Calculated properties

Compound, Symmetry, measured, Functional, Remark, Result
LaTeF, Pnma, -, HSE06, -, "calculated smallest direct band-gap energy Eg,dir 2.55 eV"
Cu₂CdSiS₄, "I-42m, tetragonal", -, r2SCAN+rVV10, -, E_form -0.64 eV per atom
LiAgTe₂F₁₀, "P-1, triclinic", -, DD-r2SCANH with spin-orbit coupling, -, calculated energy gap 7.97 eV
BiP8Cl3, Cm, -, r2SCAN+rVV10, -, density ρ 2.97 g/cm³; energy relative to competing phases 94 meV atom⁻¹; crystal binding energy relative to isolated atoms 3.22 eV per atom
WNBr₃, "P-1, triclinic", -, r2SCAN+rVV10, -, E_form -0.57 eV per atom
Cu₂HgI₄, "I-4, tetragonal", Cu2HgI4 (I-42m): volume = 32.45 Å³/atom (diffraction), r²SCAN, -, atomic volume 33.6 Å^3/atom
MnWO₅, "P-1, triclinic", -, r2SCAN+rVV10, -, magnetic moment per atom 0.00 μB per atom
KFeCl₄, "I4₁/a, tetragonal", "KFeCl4 (P21): volume = 29.37 Å³/atom (293 K, diffraction)", r2SCAN+rVV10, -, atomic volume 27.7 Å^3/atom
SrCd(SeO₄)₂, "P321, trigonal", -, r²SCAN, -, magnetic moment per atom 0.00 μB per atom
AsTeI, "C2/m, monoclinic", -, r2SCAN+rVV10, -, E_form -0.12 eV per atom
BaFeBr4, P-421c, -, r²SCAN, the magnetic order is undecided, "largest site-resolved magnetic moment 3.44 μ_B; μ_0M_s 0.00 T; lowest energy among non-FM spin configurations, referenced to FM 0.0 meV per magnetic atom"
SrIn4As4, P-3m1, -, GGA-PBE, -, density ρ 5.28 g/cm³; energy relative to competing phases 25 meV atom⁻¹; crystal binding energy relative to isolated atoms 2.96 eV per atom; total density of states (TDOS) at EF 0.007 per eV per atom
Co₂OF₃, "P-3m1, trigonal", -, r2SCAN+rVV10, -, atomic volume 11.3 Å^3/atom
RbK₂AlO₃, "C2/m, monoclinic", -, r²SCAN, -, E_form -2.14 eV per atom
MnO(OH)·H₂O, "P2₁, monoclinic", -, r2SCAN+rVV10, -, magnetic moment per atom 0.00 μB per atom
GaVO₃, "R3c, rhombohedral", -, r2SCAN+U, -, density ρ 5.61 g/cm³
FeS, "C2, monoclinic", FeS (P-62c): ordered moment = 3.21 μB (for Fe), r2SCAN+rVV10, -, largest site-resolved magnetic moment 2.95 μ_B; μ_0M_s 0.00 T; magnitude of the spin polarization at the Fermi level 0.0 %
CaCr₄Al₈, "I4/mmm, tetragonal", -, r²SCAN, -, "largest site-resolved magnetic moment 3.01 μ_B; μ_0M_s 0.00 T; magnitude of the spin polarization at the Fermi level 0.0 %; lowest energy among non-FM spin configurations, referenced to FM -419 meV per magnetic atom"
Fe3O2(BO3), P2/m, volume = 9.95 Å³/atom (diffraction), r2SCAN+U, -, atomic volume 10.0 Å^3/atom
AlSbTe, P31m, -, r2SCANh, -, atomic volume 37.6 Å^3/atom
W2KrTe4, P-3m1, -, r²SCAN, -, E_form -0.07 eV per atom
Y₄Si₂Bi, "I-42d, tetragonal", -, "a learned potential, which relaxed it where DFT didn't", -, "MLIP equilibrium volume V0 25.34 Å^3/atom; formation energy (MLIP relaxation, no DFT) -0.836 eV per atom; ML-predicted energy above hull at the ML-relaxed geometry 56 meV atom⁻¹"
KVAs, P4/nmm, -, r2SCAN+rVV10, -, E_form -0.51 eV per atom
Li₂SiF₆, "P312, trigonal", -, HSE06, -, calculated energy gap 10.92 eV
NbSiSe4Br4, P-1, -, r2SCAN+D4, -, E_form -0.74 eV per atom
Se, "P-3m1, trigonal", -, r2SCAN+D3, -, magnetic moment per atom 0.00 μB per atom
LaOF, Pnma, LaOF (R-3m): volume = 15.96 Å³/atom (diffraction), r²SCAN, -, atomic volume 14.8 Å^3/atom
AgAl₄BS₈, "F-43m, cubic", -, HSE06, -, calculated energy gap 0.80 eV
Sr₂CuTaO₆, "I4/m, tetragonal", -, r²SCAN, -, calculated energy gap 0.00 eV
CH₅PO, "C2/m, monoclinic", -, r2SCAN+rVV10, -, E_form -0.31 eV per atom
CeRu2Zn5, Immm, -, r²SCAN, -, calculated energy gap 0.00 eV
Li2BaS2, P-3m1, -, r2SCAN+rVV10, -, E_form -1.84 eV per atom